GGA-PBE gives Ba2SrSn3O9 (Cmmm) (remark: without LO-TO splitting) a highest-frequency Γ mode without LO–TO splitting of 716 cm^-1.
PET-OMat-S (machine-learned potential) gives the hafnium titanium vanadium oxide HfTi₂VO₈ (P2, No. 3) (remark: without LO-TO splitting) a highest-frequency Γ mode without LO–TO splitting of 796 cm^-1.
PET-OMAD-S (machine-learned potential) predicts that the zirconium titanium nitride Zr₃Ti₄N₇ (C2/m, No. 12) (remark: without LO-TO splitting) has a highest-frequency Γ mode without LO–TO splitting of 624 cm^-1.
PBE+D3 gives the gallium nitride GaN (remark: without LO-TO splitting) a highest-frequency Γ mode without LO–TO splitting of 665 cm^-1. In experiments on GaN (P63mc), the highest zone-centre phonon is 692 cm⁻¹ (300 K, inelastic x-ray scattering).
SevenNet-0 (machine-learned potential) predicts that the yttrium lithium titanium oxide YLiTi₂O₆ (Pmn2₁, No. 31) (remark: without LO-TO splitting) has a highest-frequency Γ mode without LO–TO splitting of 751 cm^-1.
r²SCAN predicts that elpasolite Cs₂LiYCl₆ (Fm-3m, No. 225) (-1% uniaxial strain along [110]) (remark: without LO-TO splitting) has a highest-frequency Γ mode without LO–TO splitting of 282 cm^-1.
PET-OMat-S (machine-learned potential) predicts that TiWMoAl (F-43m) (remark: without LO-TO splitting) has a highest-frequency Γ mode without LO–TO splitting of 329 cm^-1.
r²SCAN predicts that the indium aluminum phosphide In₃AlP₄ (P-43m, No. 215) (remark: without LO-TO splitting) has a highest-frequency Γ mode without LO–TO splitting of 394 cm^-1.
rSCAN predicts that the cadmium telluride CdTe (remark: without LO-TO splitting) has a highest-frequency Γ mode without LO–TO splitting of 136 cm^-1. In experiments on it, the highest zone-centre phonon is 141 cm⁻¹ (Raman scattering).
MACE-MPA-0 (machine-learned potential) gives Sr2HfSiO6 (Fm-3m) (remark: without LO-TO splitting) a highest-frequency Γ mode without LO–TO splitting of 795 cm^-1.
GGA-PBE predicts that α-CdSO4 (Pmn21) (remark: without LO-TO splitting) has a highest-frequency Γ mode without LO–TO splitting of 1096 cm^-1.
GGA-PBEsol predicts that the lanthanum zinc silicide LaZn₃Si₂ (P6/mmm, No. 191) (remark: without LO-TO splitting) has a highest-frequency Γ mode without LO–TO splitting of 322 cm^-1.
GGA-PBEsol gives ε-CoSi (remark: without LO-TO splitting) a highest-frequency Γ mode without LO–TO splitting of 445 cm^-1. Experimentally, it has a highest zone-centre phonon of 423.4 cm⁻¹ (B20 cubic, single crystal, 40 K, inelastic neutron scattering).
GGA-PBEsol predicts that a freestanding sheet of CdBrI (+1.6% biaxial strain in its plane) (remark: without LO-TO splitting) has a highest-frequency Γ mode without LO–TO splitting of 157 cm^-1.
SevenNet-l3i5 (machine-learned potential) gives intermetallic TiMo (Cmmm, No. 65) (-0.5% uniaxial strain along [010]) (remark: without LO-TO splitting) a highest-frequency Γ mode without LO–TO splitting of 225 cm^-1.
SevenNet-l3i5 (machine-learned potential) gives the mercury zinc sulfide HgZnS₂ (P3m1, No. 156) (on the lattice of HgZnSe2) (remark: without LO-TO splitting) a highest-frequency Γ mode without LO–TO splitting of 245 cm^-1.
GGA-PBEsol predicts that the cadmium mercury telluride CdHgTe₂ (P-4m2, No. 115) (remark: without LO-TO splitting) has a highest-frequency Γ mode without LO–TO splitting of 147 cm^-1.
SevenNet-l3i5 (machine-learned potential) predicts that Co4MgGe (P-6m2) (remark: without LO-TO splitting) has a highest-frequency Γ mode without LO–TO splitting of 367 cm^-1.
GGA-PBE predicts that the lead zirconium tin oxide Pb₂ZrSnO₆ (P4/mmm, No. 123) (on the lattice of Ba2ZrSnO6) (remark: without LO-TO splitting) has a highest-frequency Γ mode without LO–TO splitting of 649 cm^-1.
PET-OMat-S (machine-learned potential) predicts that intermetallic WNiAl₁₀ (P312, No. 149) (remark: without LO-TO splitting) has a highest-frequency Γ mode without LO–TO splitting of 392 cm^-1.
GGA-PBEsol gives MgGeN₂ (P3m1, No. 156) (-1.5% biaxial strain in the (0001) plane) (remark: without LO-TO splitting) a highest-frequency Γ mode without LO–TO splitting of 849 cm^-1.
GGA-PBE predicts that pyrite-type NiAs2 (Pa-3) (remark: without LO-TO splitting) has a highest-frequency Γ mode without LO–TO splitting of 261 cm^-1.
PET-OMat-S (machine-learned potential) gives intermetallic Ti₃Zn₅ (P4/mmm, No. 123) (remark: without LO-TO splitting) a highest-frequency Γ mode without LO–TO splitting of 238 cm^-1.
SevenNet-0 (machine-learned potential) predicts that the yttrium thallium oxide YTlO₃ (R32, No. 155) (remark: without LO-TO splitting) has a highest-frequency Γ mode without LO–TO splitting of 519 cm^-1.
GGA-PBEsol gives the lead calcium oxide PbCaO₂ (P-6m2, No. 187) (remark: without LO-TO splitting) a highest-frequency Γ mode without LO–TO splitting of 461 cm^-1.
PET-OMat-S (machine-learned potential) predicts that intermetallic Pt₄AuCuSn₂ (Amm2, No. 38) (remark: without LO-TO splitting) has a highest-frequency Γ mode without LO–TO splitting of 172 cm^-1.
PET-OMAD-S (machine-learned potential) gives a freestanding sheet of aluminum nitride AlN (remark: without LO-TO splitting) a highest-frequency Γ mode without LO–TO splitting of 866 cm^-1.
PBE+D3(BJ) gives the magnesium tin oxide MgSn₃O₄ (Cm, No. 8) (+2.4% uniaxial strain along [001], other dimensions held) (remark: without LO-TO splitting) a highest-frequency Γ mode without LO–TO splitting of 553 cm^-1.
GFN1-xTB (tight binding) gives GeSi₇ (P-43m, No. 215) (-2.25% biaxial strain in the (001) plane) (remark: without LO-TO splitting) a highest-frequency Γ mode without LO–TO splitting of 460 cm^-1.
GGA-PBE predicts that trigonal BaSi₂ (-4.5% biaxial strain in the (0001) plane, other dimensions held) (remark: without LO-TO splitting) has a highest-frequency Γ mode without LO–TO splitting of 474 cm^-1. Experimentally, BaSi2 (orthorhombic, Pnma) has a highest zone-centre phonon of 486 cm⁻¹ (film, Raman microscopy).
LDA gives rock-salt LiCl (Fm-3m, No. 225) (+3% biaxial strain in the (111) plane) (remark: without LO-TO splitting) a highest-frequency Γ mode without LO–TO splitting of 200 cm^-1. In the lab, LiCl (Fm-3m) shows a highest zone-centre phonon of 201 cm⁻¹ (film, far-infrared transmission).
MACE-MPA-0 (machine-learned potential) gives Ge₅Sn₇ (P3m1, No. 156) (remark: without LO-TO splitting) a highest-frequency Γ mode without LO–TO splitting of 218 cm^-1.